DFT results

r²SCAN predicts that K3Ag3As2 (space group R-3m, No. 166) has a unit-cell parameter a of 5.981 angstrom and a c-axis length of 21.46 angstrom. In the lab, it shows a = 5.99, c = 21.35 Å (diffraction).